First-principles data

- WNiO4 [P2/c, No. 13], biaxial ε_∥ = +1.5%, (100) plane: r2SCAN+rVV10 (remark: not the ground state) largest spin moment on one atom 1.697 μB; vs lab value: unstrained WNiO4 (P2/c): ordered moment 2.25 μB (single crystal, for Ni, single-crystal neutron diffraction)
- Ga2MnV [F-43m, No. 216], using the VMnAl2 cell parameters: r2SCAN meta-GGA (remark: doubtful) largest spin moment on one atom 2.779 μB
- Re2NiO8 [P-3m1, No. 164], (0001) plane strained biaxially by +3%, remaining dimensions unchanged: mBJ largest spin moment on one atom 1.839 μB
- InHgMoF6 [P312, No. 149], using the MoZnInF6 cell parameters: HSE06 hybrid DFT largest spin moment on one atom 1.977 μB
- Cr2La2O3Te2 [I4/mmm, No. 139]: HSE06 hybrid DFT (remark: not the ground state) largest spin moment on one atom 3.324 μB
- PdTiTe4 [P-3m1, No. 164], using the PtPdTe4 cell parameters: PBEsol+SOC largest spin moment on one atom 0.364 μB, largest orbital moment on one atom, in size 0.002 μB
- FeNi2Ge [Fm-3m]: DFT (PBEsol) largest spin moment on one atom 2.744 μB
- RbGdS2 [R-3m, No. 166]: TASK largest spin moment on one atom 6.766 μB
- HfGd3O [P-4m2, No. 115]: HSE06 hybrid DFT largest spin moment on one atom 7.152 μB
- NbCrSr2O6 [C2/m, No. 12], 6 GPa: r2SCAN meta-GGA (remark: not the ground state) largest spin moment on one atom 2.450 μB
- RuLa2LiO6 [C2/m, No. 12]: BLYP (remark: not the ground state) largest spin moment on one atom 1.797 μB; vs lab value: RuLa2LiO6 (P21/c): ordered moment 2.2 μB (for Ru, give or take 0.2, by neutron diffraction)
- RuSrTeO6 [P312, No. 149], uniaxial ε_[0001] = -2.4%, ε_⊥ = 0: mBJ largest spin moment on one atom 1.547 μB
- NiO [R-3m, No. 166], -3% uniaxial deformation along [1-100]: PBEsol+SOC largest spin moment on one atom 1.251 μB, largest orbital moment on one atom, in size 0.119 μB; vs lab value: unstrained NiO (rhombohedral, R-3m): ordered moment 2 μB (for Ni, neutron diffraction)
- Bi2CeLi3 [P-3m1, No. 164]: r2SCAN+SOC largest spin moment on one atom 1.011 μB, largest orbital moment on one atom, in size 0.226 μB
- VLa2MgO6 [R-3, No. 148]: r2SCAN meta-GGA largest spin moment on one atom 0.832 μB
- Cd3MnO4 [Pmmm, No. 47]: HSEsol (remark: not the ground state) largest spin moment on one atom 4.469 μB
- Eu2FeH6 [Fm-3m]: DFT (PBEsol) largest spin moment on one atom 6.553 μB
- Ca2FeO3 [P-3m1]: r2SCAN+rVV10 largest spin moment on one atom 3.612 μB
- Bi2Mn2Ba [I4/mmm, No. 139], 1.5 GPa: r2SCAN+rVV10 largest spin moment on one atom 4.310 μB; vs lab value: Bi2Mn2Ba (I4/mmm): ordered moment 3.83 μB (for Mn, at 4 K, by neutron diffraction, on a single crystal)
- O [P42/mnm], at 3 GPa: r2SCAN+D3(BJ)-ATM largest spin moment on one atom 0.657 μB
- CuGdOSe [P4/nmm, No. 129], +2.25% uniaxial deformation along [100]: DFT (PBEsol) largest spin moment on one atom 6.829 μB, energy relative to the unstrained cell 3.670 meV/atom, uniaxial stress, positive in tension 3.246 GPa
- SnFeAg2S4 [Fmm2, No. 42]: HSEsol largest spin moment on one atom 3.505 μB
- Cs2MoF5 [P4/mmm]: r2SCAN meta-GGA (remark: not the ground state) largest spin moment on one atom 1.945 μB
- CuAcF6 [C2/m, No. 12], 7.5 GPa: DFT-LDA largest spin moment on one atom 1.044 μB
- MnCd2I5Cl [Cm, No. 8], -3% uniaxial deformation along [100]: DFT-LDA largest spin moment on one atom 4.492 μB, energy relative to the unstrained cell 3.832 meV/atom, uniaxial stress, positive in tension -1.351 GPa
- CrIrO4 [Cmmm, No. 65]: HSE06 hybrid DFT (remark: doubtful) largest spin moment on one atom 2.649 μB
- CrSiTe3 [R-3, No. 148], +0.8% uniaxial deformation along [1-100]: rVV10 largest spin moment on one atom 3.122 μB, energy relative to the unstrained cell 0.451 meV/atom, uniaxial stress, positive in tension 0.628 GPa; vs lab value: unstrained CrSiTe3 (rhombohedral van der Waals layered, R-3): ordered moment 2.8 μB (single crystal, for Cr, 2 K, isothermal magnetization)
- hexagonal Gd2O3, (10-10) plane strained biaxially by -3.6%, remaining dimensions unchanged: DFT (PBEsol) largest spin moment on one atom 6.818 μB, energy relative to the unstrained cell 37.66 meV/atom, mean in-plane stress, positive in tension -13.13 GPa
- epsilon-Fe3N: HSE12s largest spin moment on one atom 3.274 μB; vs lab value: ordered moment 2 μB (powder, for Fe, SQUID magnetometry)
- PbRuTeO6 [P312], at 5 GPa: DFT-LDA largest spin moment on one atom 1.027 μB
- InVO3 [R-3, No. 148]: AM05 largest spin moment on one atom 1.798 μB
- MoCr [Fd-3m, No. 227], using the VMo cell parameters: DFT-LDA largest spin moment on one atom 0.000 μB